Computed values

We ran r2SCAN on VCuSi2 [P63/mmc, #194] and found that its net magnetic moment μ is 0.00 μ_B/atom.

We ran r2SCAN on Sr2Ag2O3 [Fdd2, #43] and found that its net magnetic moment μ is 0.00 μ_B/atom.

We ran HSE06 on LiCd2InTe4 [I-42m, #121] and found that its net magnetic moment μ is 0.00 μ_B/atom.

When cubic perovskite SRO is calculated with r2SCAN, the net magnetic moment μ is 0.42 μ_B/atom. In experiments on SrRuO3 (Pnma), the net moment is 0.324 μB/atom (roughly, extrapolated to 0 K, by SQUID magnetometry, on a single crystal).

We ran r²SCAN+rVV10 on Ba2WS5 [P21/c] and found that its net magnetic moment μ is 0.00 μ_B/atom.

When FeGa2 [P4/mmm, #123] is calculated with r2SCAN, the net magnetic moment μ is 0.79 μ_B/atom.

When NiCo2SnO6 [R-3, #148] is calculated with r²SCAN+U+rVV10, the net magnetic moment μ is 0.00 μ_B/atom.

When Ta3Ni4Sn4 [I-42m, #121] is calculated with r2SCAN, the net magnetic moment μ is 0.00 μ_B/atom.

We ran r²SCAN+rVV10 on FePdSnGeS4 [Pc, #7] and found that its net magnetic moment μ is 0.00 μ_B/atom.

We ran r²SCAN+rVV10 on HgNbSe3 [P1, #1] (remark: the magnetic order is undecided) and found that its net magnetic moment μ is 0.18 μ_B/atom.

We ran r²SCAN+rVV10 on Ag4MnO3S [Pm, #6] and found that its net magnetic moment μ is 0.00 μ_B/atom.

When BaIrTe3 [Cmcm, #63] is calculated with r2SCAN, the net magnetic moment μ is 0.00 μ_B/atom.

We ran r2SCAN on BaMn3Se4 [P3121] and found that its net magnetic moment μ is 0.00 μ_B/atom.

When Cu2WO6 [P42/mnm, #136] is calculated with r2SCAN, the net magnetic moment μ is 0.00 μ_B/atom.

When titanium(III) oxide [C2/c, #15] is calculated with r²SCAN+U+rVV10 (remark: the magnetic order is undecided), the net magnetic moment μ is 0.00 μ_B/atom.

We ran r²SCAN+U+rVV10 on TiSO4 [Fmm2] and found that its net magnetic moment μ is 0.00 μ_B/atom.

When MnFeIn2O6 [Pmmn, #59] is calculated with r²SCAN+U, the net magnetic moment μ is 0.00 μ_B/atom.

When LaAu3Al4 [P4/mmm, #123] is calculated with r2SCAN, the net magnetic moment μ is 0.00 μ_B/atom.

When Ba6Cu2Nb5O21 [P2/m, #10] is calculated with r2SCAN, the net magnetic moment μ is 0.00 μ_B/atom.

When PtGaSi2 [R-3m, #166] is calculated with r2SCAN, the net magnetic moment μ is 0.00 μ_B/atom.

We ran r2SCAN on BaMg2Te3 [Cc, #9] and found that its net magnetic moment μ is 0.00 μ_B/atom.

When Y2PtO5 [Pbam] is calculated with r²SCAN+rVV10, the net magnetic moment μ is 0.00 μ_B/atom.

When FeSnO(BO3) [Pnma, #62] is calculated with r²SCAN+U+rVV10, the net magnetic moment μ is 0.00 μ_B/atom.

When LaCuO3 [R-3c] is calculated with r²SCAN+U, the net magnetic moment μ is 0.00 μ_B/atom.

We ran r²SCAN+rVV10 on Pb4S3F2 [R-3m, #166] and found that its net magnetic moment μ is 0.00 μ_B/atom.

When Pt3AlO2 [P-3m1, #164] is calculated with r2SCAN, the net magnetic moment μ is 0.00 μ_B/atom.

We ran r2SCAN on Th2Fe9Si [P3m1, #156] and found that its net magnetic moment μ is 0.00 μ_B/atom.

When rubidium niobate [P4mm, #99] is calculated with r2SCAN, the net magnetic moment μ is 0.00 μ_B/atom.

We ran r²SCAN+rVV10 on InAlSnO5 [P63mc, #186] and found that its net magnetic moment μ is 0.00 μ_B/atom.

When In2MoO3 [P-1] is calculated with r2SCAN (remark: the magnetic order is undecided), the net magnetic moment μ is 0.03 μ_B/atom.

When Cu2Ge2O5 [Pnma] is calculated with r2SCAN, the net magnetic moment μ is 0.00 μ_B/atom.

We ran r²SCAN+rVV10 on TaFe2As3 [Pnma] and found that its net magnetic moment μ is 0.83 μ_B/atom.